DFT results

crystal; space group; functional; V/N [Å³ per atom]; observed
RuZrTe; F-43m; DFT-r2SCAN; 20.8; -
NaRu5Zn2Al2As; P4/nmm; DFT-r2SCAN; 15.0; -
TaSe3; P21/m; optB86b-vdW; 21.8; -
Re5B2P; I4/mcm; DFT-r2SCAN; 11.9; -
Sn15InMg15BP32; P1; r²SCANh; 24.3; -
W12Y11SiO48; P1; r²SCAN+U; 12.9; -
Al2MnNiO6; P-1; r²SCAN+U; 9.0; -
Sm(CN2)Cl; P21/m; DFT-r2SCAN; 14.9; -
W2VNi2MgO12; P2/c; DFT-r2SCAN; 10.3; -
Zr15Pd2Mg31O64; P1; DFT-r2SCAN; 12.8; -
reidite-type hafnium silicate; -; r²SCAN0; 9.6; HfSiO4 (I41/amd): volume 10.73 Å³/atom (diffraction)
Hg8P2Se7; P2221; DFT-r2SCAN; 28.2; -
Ni12Cu2Al13Ge2; P-3m1; DFT-r2SCAN; 12.2; -
V2Tl2Na2O7; P-3; DFT-r2SCAN; 15.4; -
BeCu2SiTe4; I-42m; HSE06+D3; 23.9; -
Cs6Sb2Se7; P2_1; HSE06+D3; 39.6; -
magnesium pyrosulfate; Pa-3; DFT-r2SCAN; 14.0; -
CsZr3Se6; P-31m; DFT-r2SCAN; 34.0; -
barium aluminate; R-3m; DFT-r2SCAN; 15.3; BaAl2O4 (P6322): volume 14.82 Å³/atom (diffraction)
Ga4TaZr; Pmmm; DFT-r2SCAN; 16.8; -
Sn12BaTe13; R-3; r²SCAN+rVV10; 32.6; -
Zn2BaB3As2N3; P321; DFT-r2SCAN; 16.8; -
CoCaSi2; Cmcm; DFT-r2SCAN; 16.5; -
Ba2ThZrO6; P21/c; DFT-r2SCAN; 16.6; -